HSE06 hybrid DFT gives RbLaS2 (R-3m) a calculated minimum vertical band gap of 3.764 eV.
HSEsol gives Hg2Zn3S5(11-20) (R3m) (3.9 Å film) a calculated minimum vertical band gap of 2.959 eV.
DFT-LDA predicts that Ti2AsPCl2 (Pm) has a calculated minimum vertical band gap of 0.622 eV.
HSE06@PBE gives the (010) surface of Mg2Be4P3N (Cm) (3.5 Å film) a calculated minimum vertical band gap of 3.258 eV.
r2SCAN+D3(BJ) gives Cu2WP2Cl2 (Fmm2) a calculated minimum vertical band gap of 0.998 eV.
Experiment gives bulk Al2O3 (R-3c) a band gap of 8.8 eV. DFT-LDA gives aluminum oxide(11-20) (R3m) (4.5 Å film) a calculated minimum vertical band gap of 3.056 eV.
DFT (PBEsol) predicts that La4N2Se3(100) (Pnnm) (7.2 Å film) has a calculated minimum vertical band gap of 1.422 eV.
Experimentally, bulk Ta2O5 (Amm2) has a band gap of 4.0 eV (powder, diffuse reflectance). HSE06@PBE predicts that tantala(010) (Cmmm) (13.0 Å film) has a calculated minimum vertical band gap of 3.858 eV.
HSE06@PBE predicts that a sheet of BiSb3Se4Te2 (Pm) (2 layers) has a calculated minimum vertical band gap of 1.022 eV.
Experimentally, bulk NaBr (Fm-3m) has a band gap of 7.7 eV (single crystal). DFT (PBE) predicts that the (110) surface of rock-salt NaBr (Fm-3m) (10.6 Å film) has a calculated minimum vertical band gap of 3.570 eV.
PBE0@PBE predicts that the (001) surface of Al4GeO8 (C2/m) (7.6 Å film) has a calculated minimum vertical band gap of 4.406 eV.
HSE06@PBE predicts that GaAlAs2(100) (Pmn2_1) (8.1 Å film) has a calculated minimum vertical band gap of 1.803 eV.
HSE06@PBE gives CdHgS2 (R3m) a calculated minimum vertical band gap of 1.085 eV.
PBE0@PBE predicts that a (10-10) film of ZnSe (about 10 Å thick, with O for the outermost Se) has a calculated minimum vertical band gap of 2.635 eV.
HSE06@PBE gives the (010) surface of HfZrO4 (P21/m) (5.4 Å film) a calculated minimum vertical band gap of 4.947 eV.
In the lab, bulk SrTiO3 (perovskite, I4/mcm) shows a band gap of 3.26 eV (single crystal, 3 K, optical absorption). r2SCAN meta-GGA gives tetragonal STO(100) (11.1 Å film) a calculated minimum vertical band gap of 2.940 eV.
rev-vdW-DF2 predicts that SnPbGe2(100) (Pmn2_1) (4.4 Å film) has a calculated minimum vertical band gap of 0.234 eV.
HSE06@PBE predicts that Al2SeS (P6_3mc) has a calculated minimum vertical band gap of 3.087 eV.
HSE06@PBE gives AlBN2(010) (Cm) (6.8 Å film) a calculated minimum vertical band gap of 3.070 eV.
r2SCAN meta-GGA predicts that CdZnS2 (P3m1) has a calculated minimum vertical band gap of 1.871 eV.
Experimentally, AlN (F-43m) has a smallest direct gap of 5.93 eV (film, spectroscopic ellipsometry). PBE0@PBE predicts that the (110) surface of AlN (F-43m) (7.8 Å film) has a calculated minimum vertical band gap of 4.626 eV.
Measurements on bulk AgGaS2 (I-42d) find a band gap of 2.62 eV (298 K). DFT (PBEsol) predicts that the (110) surface of chalcopyrite AgGaS2 (I-42d) (8.0 Å film) has a calculated minimum vertical band gap of 1.708 eV.
PBE0@PBE predicts that a sheet of NbS2Cl2 (C2/m) (2 layers) has a calculated minimum vertical band gap of 3.127 eV.
In the lab, bulk GaAs0.6P0.4 (alloy, F-43m) shows a band gap of 1.91 eV (300 K). HSE06@PBE predicts that Ga5P2As3(100) (Imm2) (3.9 Å film) has a calculated minimum vertical band gap of 2.325 eV.
PBE0@PBE predicts that PbSnSe2 (P4/nmm) (remark: doubtful: the step to a band edge, which was taken from another method's bands, may not hold here) has a calculated minimum vertical band gap of 0.495 eV.
HSE06@PBE predicts that Rb5H4Cl(001) (I4/mmm) (12.4 Å film) has a calculated minimum vertical band gap of 3.626 eV.
PBEsol+D3 gives a sheet of SnSSe (P2/m) (5 layers) a calculated minimum vertical band gap of 0.901 eV.
HSE06@PBE predicts that alpha-zinc chloride(110) (5.8 Å film) has a calculated minimum vertical band gap of 5.801 eV.
HSE06@PBE gives a sheet of Sn4SSe2Te (Pm) (2 layers) a calculated minimum vertical band gap of 0.841 eV.
PBEsol+D3(BJ) predicts that rock-salt magnesium sulfide(110) (14.6 Å film) has a calculated minimum vertical band gap of 1.748 eV.
In experiments on bulk ScN (rock-salt, Fm-3m), the smallest direct gap is 2.1 eV. HSE06 hybrid DFT predicts that cubic scandium nitride(001) (4.5 Å film) has a calculated minimum vertical band gap of 1.534 eV.
DFT-LDA gives Cd2Zn3S4Se(11-20) (R3m) (4.0 Å film) a calculated minimum vertical band gap of 2.619 eV.